Simulation summary

At the r2SCAN level, LaY5As6 (C2/m) (+1% biaxial strain in the (010) plane) shows an atomic volume of 25.9 A^3/atom.
At the r²SCAN+D3(BJ) level, monoclinic HfWS₄ (C2/m) shows an atomic volume of 19.7 A^3/atom.
At the r2SCAN level, Ti2Al2C3 (C2/m) shows an atomic volume of 11.3 A^3/atom.
At the SevenNet-l3i5 (machine-learned potential) level, orthorhombic SrCaLu₄O₈ (Amm2) shows an atomic volume of 13.9 A^3/atom.
According to PBEsol, Mg2SnZn2Te5 (I-4m2) has an atomic volume of 33.1 A^3/atom.
At the HSE06 level, tetragonal MnRh₅Cu₂ (I4/mmm) (+1.6% equibiaxial strain in (100)) shows an atomic volume of 13.6 A^3/atom.
According to PBEsol, cubic perovskite KNiF₃ (-1.5% equibiaxial strain in (001)) has an atomic volume of 12.3 A^3/atom.
At the PET-OMat-S (machine-learned potential) level, tetragonal ordered Ba₀.₇₅Ca₀.₂₅Te (P4/mmm) shows an atomic volume of 41.9 A^3/atom.
According to CHGNet 0.3.0 (machine-learned potential), PdPt2Si4 (R-3m) (-0.8% biaxial strain in the (0001) plane) has an atomic volume of 15.8 A^3/atom.
At the PBEsol level, orthorhombic CdNiO₂ (Pmmm) shows an atomic volume of 11.1 A^3/atom.
According to PBEsol, monoclinic Zn₂SnAs₃ (Cm) (remark: doubtful: it relaxed to a cell whose proportions differ from the given one's by over 8%) has an atomic volume of 23.9 A^3/atom.
At the PET-OMat-S (machine-learned potential) level, rhombohedral Cd₄Mg₃S₂Se₅ (R3m) shows an atomic volume of 21.7 A^3/atom.
At the PET-MAD-S 1.6 (machine-learned potential) level, orthorhombic K₂LiAs (Cmcm) shows an atomic volume of 30.3 A^3/atom.
At the SCAN+rVV10 level, orthorhombic CoC₄N₂H₄Br₂ (Cmmm) shows an atomic volume of 12.2 A^3/atom.
According to r2SCAN, orthorhombic Ni₃Cu₂Ga (Cmmm) (under uniaxial strain of +1% in the [001] direction) has an atomic volume of 11.2 A^3/atom.
At the r²SCAN+D3(BJ) level, 6R-TaSe₂ (4.5 GPa) shows an atomic volume of 20.2 A^3/atom. In the lab, TaSe2 (P63/mmc) at ambient pressure shows a volume of 21.58 Å³/atom (diffraction).
At the PET-OMat-S (machine-learned potential) level, Ba2Ga7Sn (P-4m2) shows an atomic volume of 24.5 A^3/atom.
According to vdW-DF, CoNi3Si8 (Cmmm) (+2.25% biaxial strain in the (010) plane) has an atomic volume of 14.2 A^3/atom.
At the r2SCAN level, rhombohedral Lu₂MoWN₆ (R3) shows an atomic volume of 12.2 A^3/atom.
At the PBEsol level, tetragonal GeIn₂Te₄ (I-4m2) shows an atomic volume of 29.3 A^3/atom.
At the r2SCAN level, trigonal ZnHgSSe (P3m1) shows an atomic volume of 24.3 A^3/atom.
At the r²SCAN+SOC level, trigonal ScTi₃Bi₂P₂ (P-3m1) (P3m1 chemical order, 2% hetero-pairs) shows an atomic volume of 19.7 A^3/atom.
At the PBEsol level, chalcopyrite CuAlS₂ shows an atomic volume of 18.1 A^3/atom. As measured, it has a volume of 18.38 Å³/atom (diffraction).
According to LDA, orthorhombic K₂O (Pnma) has an atomic volume of 17.9 A^3/atom. In experiments on K2O (Fm-3m), the volume is 22.22 Å³/atom (diffraction).
According to r2SCAN, monoclinic Ag₇Pb₃ (C2/m) has an atomic volume of 20.8 A^3/atom.
At the HSE06 level, rhombohedral Hf₅In₂N₃ (R-3m) shows an atomic volume of 15.7 A^3/atom.
According to PBEsol, Mg2CdHg2Te5 (C2221) has an atomic volume of 34.0 A^3/atom.
According to HSE06, tetragonal Ti₂Ni₄SnGa (P4/mmm) has an atomic volume of 13.4 A^3/atom.
At the r2SCAN level, orthorhombic Nb₃Ru₄Ge₄ (Immm) shows an atomic volume of 15.6 A^3/atom.
According to r2SCAN, triclinic AgAu₅Sn₄Sb₄ (P-1) (1 GPa) has an atomic volume of 24.2 A^3/atom.
At the r2SCAN level, triclinic CuAgBi₂O₄ (P1) shows an atomic volume of 18.5 A^3/atom.
At the SevenNet-0 (machine-learned potential) level, Pb4GeSTe4 (I4mm) shows an atomic volume of 33.0 A^3/atom.